Computed values

Crystal	Space group	Case	Theory	Remark	Result	lab value
Co2Ni3Al5 intermetallic	Cmmm	-	PBEsol	-	ΔE_f -0.6 eV/atom	-
scandium indium gallium oxide ScInGa2O6	R3	on the lattice of ScAl2InO6	PBEsol	-	calculated minimum direct band gap 3.545 eV	-
GeSe	-	atomically thin sheet, +1.5% biaxial strain in its plane	PBE	-	ionization potential (IP) 5.1 eV	-
Cd3HgZn2S6	Cm	-	RPBE	doubtful: it includes the strain energy of another functional's geometry	ΔE_f -0.6 eV/atom	-
BN	P63/mmc	+1.2% biaxial strain in the (0001) plane	r2SCAN	-	conduction-band effective mass 0.58 mₑ	-
vanadium tantalum oxide VTaO4	I-4m2	spins alternating (001) planes	PBEsol	doubtful	density of electronic states g(E) within roughly 0.4 eV on either side of the Fermi level 0.474 states/eV per atom	-
AgCNS	P63mc	-	LDA	-	ΔE_f 0.3 eV/atom	AgCNS (C2/c): formation enthalpy 88 kJ/mol, or 0.228 eV/atom (298 K)
LaAg	Pm-3m	on the lattice of LaHg	PET-MAD-S 1.6 (machine-learned potential)	-	isotropic shear modulus μ (Hill approximation) 8.47 GPa; isotropic Young's modulus in the Voigt–Reuss–Hill (VRH) scheme 23.63 GPa; second-order elastic constant C11 43.43 GPa; second-order elastic constant C12 34.96 GPa; second-order elastic constant C44 13.42 GPa; isotropic Poisson ratio (VRH) 0.396	unstrained LaAg (Pm-3m): C11 60.3 GPa (270 K, elastic constant measurement), C12 43.2 GPa (270 K, elastic constant measurement), C44 20.9 GPa (270 K, elastic constant measurement)
calcium gallium oxide CaGa4O7	C2/c	-	PBE	-	calculated minimum direct band gap 2.504 eV	-
SnGeSi	Imm2	+1% uniaxial strain along [100]	PBEsol	-	strain energy 0.602 meV/atom; uniaxial stress (+ tensile, − compressive) 0.874 GPa	-
silver copper selenide AgCuSe	Cmcm	at 5 GPa	PBEsol	doubtful	average volume per atom 17 Å3/atom	AgCuSe (Pmmn) at ambient pressure: volume 17.57 Å³/atom (diffraction)
V2OTeI2	P4mm	at 4 GPa	r2SCAN+rVV10	-	calculated energy gap 0.0 eV	-
hafnium zirconium titanium nitride HfZr2TiN4	Pmm2	-1% uniaxial strain along [100]	PBE	-	average volume per atom 11 Å3/atom	-
In3As2Sb	I-4m2	-	PBEsol	-	lattice constant a 4.426 angstrom; unit-cell edge length c 18.58 angstrom; density ρ 5.620 g cm⁻³; mean distance to the closest neighbouring atom 2.681 angstrom	-
2H-ZnS	-	-	PBE	-	lattice constant a 3.845 angstrom; unit-cell edge length c 6.306 angstrom; density ρ 4.008 g cm⁻³; mean distance to the closest neighbouring atom 2.357 angstrom	a = 3.81, c = 6.24 Å (wurtzite 2H), density 4.09 g/cm³ (wurtzite 2H, X-ray density)
ZrSi5C2Ge4	Pm	-	PET-MAD-S 1.6 (machine-learned potential)	-	lowest q = 0 optical phonon frequency ν_opt (minus sign if imaginary) 64.86 cm⁻¹	-